{"compound": "barium platinate", "space_group": "No. 186", "method": "SevenNet-l3i5 (machine-learned potential)", "arithmetic mean of the Voigt and Reuss shear moduli [GPa]": 22.16, "VRH-averaged elastic modulus E [GPa]": 59.44, "elastic modulus C11 [GPa]": 93.15, "elastic modulus C12 [GPa]": 32.50, "elastic modulus C13 [GPa]": 39.05, "elastic modulus C33 [GPa]": 182.6}
{"compound": "Zr2Sn3S5Se5", "space_group": "Cm", "system": "sheet, 1 layer", "method": "HSE06+D3(BJ)", "theoretical minimum direct band gap [eV]": 1.456}
{"compound": "LaRhGe", "space_group": "No. 12", "system": "(010) facet, 8.8 Å slab", "method": "r2SCAN", "⟨dNN⟩ [Å]": 2.516, "slab thickness between the outermost nuclei [Å]": 6.837, "shortest interatomic contact [Å]": 2.420}
{"compound": "strontium orthostannate", "space_group": "No. 55", "system": "Ge_Sn, 1 out of 4", "method": "evGW0@PBEsol", "theoretical widest band gap in the vicinity of the Fermi level [eV]": 4.163, "theoretical E_gap (HOMO-LUMO) [eV]": 4.163, "measured": "undoped Sr2SnO4 (Cmce): optical gap = 4.6 eV (roughly, at an unstated temperature, by optical absorption)"}
{"compound": "HgTl2SnI4", "space_group": "No. 12", "system": "I_i⁰, 24-atom cell, chemical potentials of the pure elements", "method": "HSE06", "remark": "doubtful: it includes the strain energy of another functional's geometry", "E_f [eV]": 0.5}
{"compound": "Y4In2O9", "space_group": "No. 8", "method": "SevenNet-l3i5 (machine-learned potential)", "V/N [Å³/atom]": 14}
{"compound": "YNbSi", "space_group": "No. 139", "method": "PET-OMat-S (machine-learned potential)", "remark": "without LO-TO splitting", "highest phonon wavenumber at q = 0 (without LO–TO splitting) [1/cm]": 294}
{"compound": "In2AlAs2Sb", "space_group": "No. 8", "method": "r2SCAN+D3(BJ)", "remark": "doubtful: it includes the strain energy of another functional's geometry", "formation energy from the elements [eV/atom]": -0.3}
{"compound": "CaV2O4", "space_group": "No. 141", "method": "optPBE-vdW", "largest atomic spin magnetic moment [μ_B]": 1.689, "measured": "CaV2O4 (low-temperature monoclinic distorted CaFe2O4 type, P21/c): ordered moment = 1.3 μB (single crystal, for V, 4.2 K, zero-field 51V NMR)"}
{"compound": "CaAuBi2", "space_group": "No. 139", "system": "(100) facet, 9.4 Å slab", "method": "HSE06", "WF [eV]": 3.9}
{"compound": "In6N4PAs", "space_group": "No. 156", "system": "O_N (site 3 of 4), 1 out of 12", "method": "HSE06", "theoretical E_gap (HOMO-LUMO) [eV]": 0.000}
{"compound": "Cd4HgSe5", "space_group": "R3m", "method": "MGGAC", "theoretical VBM–CBM gap [eV]": 1.2}
{"compound": "Y9In3N2", "space_group": "P-3m1", "system": "O substituting for N, 1 in 4", "method": "r2SCAN", "cell length a [Å]": 6.832, "c [Å]": 8.390, "average of the 6 shortest interatomic distances from the doping site [Å]": 2.408, "volume change per atom [%]": -0.331}
{"compound": "InGa3Sb4", "space_group": "No. 160", "system": "V_Ga⁰ (site 6 of 6), 48-atom cell, chemical potentials of the pure elements", "method": "MACE-MPA-0 (machine-learned potential)", "E_f [eV]": 1.4}
{"compound": "CdPbP2", "space_group": "No. 122", "method": "r2SCAN", "formation energy from the elements [eV/atom]": 0.0}
{"compound": "ScHfCo2", "space_group": "P4/mmm", "system": "(110) surface, 6.6 Å film", "method": "HSE06", "net magnetization [μB/atom]": 0.3}